Calculated properties

rhombohedral MgZrN2 in #166 by HSE06 hybrid DFT -> calculated minimum vertical band gap 3.224 eV
Mg2GeO4 in Fd-3m, +2% biaxial strain in the (001) plane, other dimensions held by DFT (PBEsol) (remark: without LO-TO splitting) -> highest phonon wavenumber at q = 0 (without LO–TO splitting) 709 cm^-1 [expt.: unstrained Mg2GeO4 (Fd-3m): highest zone-centre phonon 777 cm⁻¹ (powder, Raman)]
rhombohedral RbCl in #160 by WC (remark: doubtful: it includes the strain energy of another functional's geometry) -> ΔE relative to the B1 phase 23.02 meV per atom
monoclinic La4NiIr3 in #6 by PET-OMat-S (machine-learned potential) -> transverse acoustic velocity v_T in polycrystalline form 1.357 km/s, θ_D from the mean sound velocity 146.4 K
orthorhombic Al3NPAs in #44, under an applied pressure of 2.5 GPa by HSE06 hybrid DFT -> calculated band gap E_g 1.26 eV
orthorhombic Ti3TaO7 in #20 by PBEsol+U -> total magnetic moment per atom 0.18 μB per atom
trigonal ZrMoSe3Te in #156 by rVV10 -> heat of formation -0.67 eV/atom
monoclinic K2AgTlI4 in #10 by r2SCAN meta-GGA -> lowest ω_opt(Γ) (< 0 if imaginary) -32.20 cm^-1, mean clamped-ion dielectric constant 3.789, long-wavelength refractive index n_∞ averaged over polarisation directions 1.947
orthorhombic Nb5Mo3 in #25 by PET-OMat-S (machine-learned potential) -> heat of formation -0.06 eV/atom
antifluorite Mg2C, +1.5% (001) biaxial strain by BLYP (remark: doubtful) -> total (electronic + ionic) dielectric constant 19.6
CdZn3SeTe3 in Amm2, +1% biaxial strain in the (010) plane by r2SCAN meta-GGA -> calculated band gap E_g 1.25 eV
monoclinic InBiS4 in #13 by rSCAN (remark: doubtful: the gap is so narrow that the bands may be inverted) -> hole effective mass m_h* harmonically averaged over directions 0.206 m_e